Computed values

When ScPt₂Ga (space group #63) is calculated with HSE06, the V/N is 16.5 Å3/atom.
We ran PET-OMAD-S (machine-learned potential) on Ge₇SSe₅Te (space group #160) (remark: without LO-TO splitting) and found that its highest-frequency Γ mode without LO–TO splitting is 240 cm^-1.
We ran r²SCAN on In₃Bi₆SbAs₂ (space group #12) and found that its mean distance between the indium site and the 6 closest atoms is 3.150 angstrom.
When MnFe₁₁Ir₄ (space group #221) is calculated with WC, the electronic density of states near the Fermi level (within about 0.4 eV) is 0.960 states/eV per atom, the spin polarisation of the electronic states near the Fermi level is 8.77 % and the largest local spin magnetic moment μ_spin is 2.835 Bohr magnetons.
We ran r2SCAN+SOC on Ag₃Pd₃InSb (space group #44) and found that its electronic density of states near the Fermi level (within about 0.2 eV) is 0.357 states/eV per atom.
When Mg₂PdO₄ (space group #65) is calculated with HSE06, the effective mass of electrons is 0.71 m_0.
We ran r²SCAN on TaNb2Co2Al7 (space group Cm) and found that its ρ_calc is 6.278 g/cm³, its average nearest-neighbor distance is 2.634 angstrom, its lattice parameter a is 13.48 angstrom, its b is 5.406 angstrom, its c is 4.898 angstrom and its conventional unit-cell parameter β is 93.57 °.
We ran MACE-MPA-0 (machine-learned potential) on MnTaNb (space group #156) and found that its formation enthalpy is 0.05 eV per atom.
We ran HSE06 on FePd₄Pt₄ (space group #12) (lattice parameters set to FePd₄Ni₄ values) and found that its electronic density of states near the Fermi level (within about 0.2 eV) is 0.553 states/eV per atom, its spin polarisation of the electronic states near the Fermi level is -24.95 % and its largest local spin magnetic moment μ_spin is 3.648 Bohr magnetons.
When Hf₂TiCrN₄ (space group #74) is calculated with BEEF-vdW, the calculated energy band gap is 0.00 eV.
We ran HLE17 on GePbC (space group #119) and found that its electronic density of states near the Fermi level (within about 0.2 eV) is 0.557 states/eV per atom.
When Ni₅Pd (space group #123) (nonmagnetic calculation) is calculated with GGA-PBEsol, the calculated energy band gap is 0.00 eV.
When BaVAsO₆ (space group #149) is calculated with r2SCAN+rVV10 (remark: doubtful: it includes the strain energy of another functional's geometry), the formation enthalpy is -2.41 eV per atom.
When Cs₂Hg₂Te₃ (space group #12) is calculated with HSE06, the lattice parameter a is 16.09 angstrom, the b is 4.776 angstrom, the c is 9.832 angstrom, the ρ_calc is 5.730 g/cm³, the average nearest-neighbor distance is 3.088 angstrom and the conventional unit-cell parameter β is 126.4 °.
We ran rVV10 on Hf2GaN (space group P63/mmc) (remark: doubtful: it includes the strain energy of another functional's geometry) and found that its formation enthalpy is -1.11 eV per atom.
We ran r2SCAN+D4+SOC on SiCl₂F₃I (space group #64) (at 0.5 GPa) and found that its effective mass of electrons is 1.69 m_0.
When Ba₄SiI₄ (space group #12) is calculated with HSE06, the calculated lowest direct band-gap energy E_dir is 0.825 eV.
When Pb₄SnSe₂Te₃ (space group #166) ((0001)-plane biaxial strain: +2.25%) is calculated with CHGNet 0.3.0 (machine-learned potential), the E(ε) − E(0) is 1.902 meV/atom and the mean in-plane stress σ∥ (positive = tensile) is 0.438 GPa.
We ran HSE06 on K6AsBi (space group P-6m2) (+1% biaxial strain in the (10-10) plane, other dimensions held) and found that its calculated energy band gap is 0.47 eV.
Measurements on unstrained SrSnO3 (Pnma) find a volume of 13.07 Å³/atom (diffraction). We ran rigid-ion Morse (force field) on cubic strontium tin oxide (space group #221) ((111)-plane biaxial strain: -1.5%) and found that its V/N is 13.2 Å3/atom.
When HfMnAu₆ (space group #12) is calculated with PET-OMat-S (machine-learned potential), the VRH shear modulus G is 31.73 GPa, the Young's modulus E in the Hill approximation is 88.31 GPa, the Hill-averaged Poisson ratio is 0.391, the polycrystalline longitudinal elastic wave velocity vl is 3.282 km/s, the vt (polycrystal) is 1.386 km/s and the Debye temperature ΘD from the average sound velocity is 178.8 K.
We ran HSE06 on NbPd (space group #123) and found that its electronic density of states near the Fermi level (within about 0.2 eV) is 0.582 states/eV per atom and its avg. Fermi velocity vF is 7.411 10⁵ m/s.
When TaAg3 (space group Fm-3m) is calculated with PET-OMAD-S (machine-learned potential), the VRH shear modulus G is 29.65 GPa, the Young's modulus E in the Hill approximation is 83.62 GPa, the elastic constant C11 is 247.6 GPa, the elastic constant C12 is 62.68 GPa, the elastic constant C13 is 153.8 GPa and the elastic constant C33 is 157.7 GPa.
We ran r2SCAN+rVV10 on MnVO₄ (space group #26) and found that its electronic density of states near the Fermi level (within about 0.4 eV) is 0.239 states/eV per atom, its spin polarisation of the electronic states near the Fermi level is 96.85 % and its largest local spin magnetic moment μ_spin is 2.748 Bohr magnetons.
We ran LDA on Cu₃Se₂ (space group #155) (at 4 GPa) and found that its electronic density of states near the Fermi level (within about 0.2 eV) is 0.819 states/eV per atom.
We ran r2SCAN+rVV10 on Sc2ZrNiCu2Al3 (space group Amm2) and found that its calculated energy band gap is 0.00 eV.
We ran MVS on Ta3Cr4 (space group I4/mmm) (on the lattice of Ta3Nb4) (remark: doubtful: the result may owe much to the strain of another method's geometry) and found that its electronic density of states near the Fermi level (within about 0.2 eV) is 1.429 states/eV per atom.
When K₄RuO₄ (space group #12) is calculated with HSE06, the calculated energy band gap is 1.96 eV.
When YSc3In2N6 (space group Amm2) (-2.4% biaxial strain in the (001) plane) is calculated with GGA-PBEsol, the V/N is 11.9 Å3/atom.
When CoCuO₄ (space group #109) is calculated with HSE03, the calculated energy band gap is 0.00 eV.
When Hf₃Rh₅ (space group #55) is calculated with r2SCAN+rVV10, the electronic density of states near the Fermi level (within about 0.4 eV) is 0.448 states/eV per atom.
We ran DSH on magnesium potassium phosphate (space group #14) and found that its calculated lowest direct band-gap energy E_dir is 9.477 eV.